DFT results

formula	symmetry	case	theory	mean atomic volume [Å^3/atom]	experimental value
TlAg5Se3	P4/mbm	-	r²SCAN+rVV10	21.4	-
CaCoFe2O6	C2	-	r2SCAN meta-GGA	12.0	-
Cs2SnGeBi2	#156	-	DFT (PBE)	42.6	-
TaNSe	#198	-	r2SCAN meta-GGA	15.2	-
CsPb2InO6	#12	-	r2SCAN meta-GGA	20.8	-
Mn2SnO6	C2/m	-	r²SCAN+U	10.9	-
Tb2CH2	#164	-	DFT (PBE)	14.3	-
RbCuCoF6	#9	-	r2SCAN meta-GGA	14.8	-
TaNbBe4	#71	-	r2SCAN meta-GGA	11.5	-
KNa2Ni3O6	#8	-	r²SCAN+U	10.5	-
NiMn2Cl6	#58	-	r²SCAN+U	21.4	-
LaCoSi	#129	-	r2SCAN meta-GGA	20.2	-
Y2RuZn3	R-3m	-	r2SCAN meta-GGA	18.1	-
RaOs2O6	#227	-	r2SCAN meta-GGA	14.3	-
PrFe2Si2	#139	-	r2SCAN meta-GGA	16.8	volume = 16.21 Å³/atom (diffraction)
TaMoOsP2	#186	-	DFT (PBE)	15.0	-
Cs2CdF4	#139	-	r2SCAN meta-GGA	21.1	-
KAcMo2O8	#164	-	HSE06 hybrid DFT	20.8	-
FeZnGe	#129	-	r²SCAN+rVV10	14.3	-
CsTl2VS4	#40	-	DFT (PBE)	31.3	-
Sr2Cl3	#132	spin polarisation off	r2SCAN meta-GGA	33.4	-
U3B2C3	Cmmm	-	r2SCAN meta-GGA	13.2	-
Ra3BiMn3N3	Fmmm	-	r2SCAN meta-GGA	22.6	-
Mo3SI4	#12	-	r2SCAN meta-GGA	35.2	-